Computed values

r²SCAN+U+rVV10 predicts that MnInBr2Cl in P2_1/m, #11 has a volume of 29.3 Å³ per atom. DFT-r2SCAN gives Sc2Ag in Pnma, #62 a volume of 21.7 Å³ per atom. r²SCAN+U+rVV10 gives AgMoCl4 in C2/c, #15 a volume of 24.3 Å³ per atom. r²SCAN+U+rVV10 gives CoTcO4Cl in P-1, #2 a volume of 15.3 Å³ per atom. DFT-r2SCAN predicts that Mg2Ga3CrS8 in R-3m, #166 has a volume of 19.3 Å³ per atom. DFT-r2SCAN predicts that AlSbO4 in Pnc2, #30 has a volume of 10.1 Å³ per atom. DFT-r2SCAN gives Cs3RbMo2O8 in P-3m1, #164 a volume of 22.6 Å³ per atom. DFT-r2SCAN gives Ca3Zn9In2 in Immm, #71 a volume of 19.5 Å³ per atom. DFT-r2SCAN gives SrGeIrO5 in C2/c, #15 a volume of 12.8 Å³ per atom. DFT-r2SCAN gives KLuMo2O8 in Pbcn a volume of 15.2 Å³ per atom. Experiment gives it a volume of 14.95 Å³/atom (100 K, diffraction). r²SCAN+rVV10 gives Cs3TmAc2Se6 in C2/m, #12 a volume of 35.7 Å³ per atom. r²SCAN+U predicts that Ba3Fe2RhO9 in P-3m1, #164 has a volume of 13.1 Å³ per atom.